| Formula | Symmetry | System | Functional | Remark | Result | experiment |
|---|---|---|---|---|---|---|
| NaRhSe2 | P-3m1 | - | r2SCAN+rVV10 | - | shear modulus 35 GPa; Young's modulus 89 GPa | - |
| NiAlGe(331) surface | F-43m | spin-unpolarized | r2SCAN+rVV10 | - | surface energy 1.8 J/m² | - |
| HgSnF6 | R-3 | - | r2SCAN+rVV10 | - | shear modulus 12 GPa; Young's modulus 31 GPa | - |
| Rb6Si10O23 | Amm2 | - | r2SCAN+rVV10 | - | formation energy -2.9 eV per atom | - |
| Mg2AgAl | Fm-3m | - | r2SCAN meta-GGA | - | volume 19 Å³ per atom | - |
| Ti3N2(11-26) surface | R-3c | - | DFT (PBEsol) | - | work function 3.3 eV | - |
| Sr3Nb2O7 | I4/mmm | - | r2SCAN meta-GGA | - | elongation of the equilibrium shape 1; flatness of the equilibrium shape 1.15; share of the equilibrium shape on its main form of face 29 %; mean surface energy of the equilibrium shape 1.053 J/m²; formation energy of a 5 nm particle -2.951 eV per atom; sphericity of the equilibrium shape 0.92 | - |
| Ba3Al3N5 | P-1 | neutral nitrogen-site vacancy, nitrogen-rich environment | r2SCAN meta-GGA | - | formation energy 3.6 eV | - |
| MgIn2GeN4 | Pc | (210) surface | HSE06, as a correction to r2SCAN+rVV10 | - | ionisation energy by HSE06 6.08 eV; electron affinity by HSE06 3.77 eV | - |
| La3CuGeSe7(0001) surface | P63 | - | r2SCAN+rVV10 | may be polar | surface energy 0.8 J/m² | - |
| CuTaO3 | R-3c | - | TASK | - | computed excess of the least direct gap over the band gap in TASK 0.02 eV | - |
| BaMg5Cu2 | Immm | (103) surface | r2SCAN meta-GGA | - | surface energy 0.7 J/m² | - |
| SrSi2 (strontium disilicide) | Pnma | (210) facet | r2SCAN+rVV10 | - | surface energy 0.7 J/m² | - |
| ullmannite-type PdSbSe | - | - | r2SCAN meta-GGA | - | volume 22 Å³ per atom | volume 21.08 Å³/atom (diffraction) |
| RbCuO | I4/mmm | - | r2SCAN meta-GGA | - | volume 22 Å³ per atom | volume 22.04 Å³/atom (diffraction) |
| Sr2SeBr2 | P-3m1 | - | r2SCAN+rVV10 | - | bulk modulus 22 GPa | - |
| RbHfF5 | Cmce | - | G0W0 from r2SCAN | - | computed excess of the least direct gap over the band gap by G0W0, before the exciton 0.00 eV | - |
| perovskite bismuth indate | Pna21 | - | r2SCAN meta-GGA | - | formation energy -1.5 eV per atom | - |
| Ga2TeS2 | I41md | - | HSE06 hybrid DFT | - | volume 26 Å³ per atom | - |
| TiTa4B6 | Cmmm | - | r2SCAN meta-GGA | - | density 12.02 g/cm³; energy above competing phases 12 meV/atom; cohesive energy 7.63 eV/atom; states at Fermi level 0.18 per eV per atom | - |
| HgGa4Sb4Te | Imm2 | - | HSE06 hybrid DFT | - | computed band gap 0.6 eV | - |
| BaAg2SnS4 | I-42m | - | HSE06 hybrid DFT | - | computed band gap 1.2 eV | BaAg2SnS4 (orthorhombic, I222): band gap 1.77 eV (single crystal) |
| Ag4SnSe4 | Cmcm | - | r2SCAN+rVV10 | - | magnetic moment 0.0 μB per atom | - |
| fergusonite LaNbO4 | C2/c | - | HSE06 hybrid DFT | - | computed least direct gap 5.42 eV | band gap 4.35 eV (monoclinic fergusonite, powder, UV-vis diffuse reflectance) |